Calculated properties

We ran GGA-PBEsol on ordered Hf0.5Zr0.5O2 (space group R-3m) and found that its calculated VBM–CBM gap is 3.43 eV.
We ran HSE06+D3(BJ) on AsGaInP (space group P3m1) (pressure: 4 GPa) and found that its calculated VBM–CBM gap is 0.91 eV.
We ran GGA-PBEsol on Pt3NiGeSi3 (space group Pm) (at 2.5 GPa) and found that its calculated VBM–CBM gap is 0.00 eV.
When scandium gallium aluminum nitride (ScGaAl2N4) (space group Pm) is calculated with HSEsol, the calculated VBM–CBM gap is 4.48 eV.
In experiments on SrTiO3 (Pm-3m), the band gap is 3.25 eV (perovskite, ellipsometry). We ran HSEsol on cubic SrTiO3 (space group Pm-3m) and found that its calculated VBM–CBM gap is 3.22 eV.
When Rb2O (dirubidium oxide) (space group R-3m) is calculated with r²SCAN, the calculated VBM–CBM gap is 0.41 eV.
When GeNiSiTa (space group Pmn2_1) (at the lattice parameters of HfNiGeSi) is calculated with GGA-PBE, the calculated VBM–CBM gap is 0.00 eV.
When Li3Ag3Sn2 (space group R3m) (-1% uniaxial strain along [1-100]) is calculated with r²SCAN, the calculated VBM–CBM gap is 0.00 eV.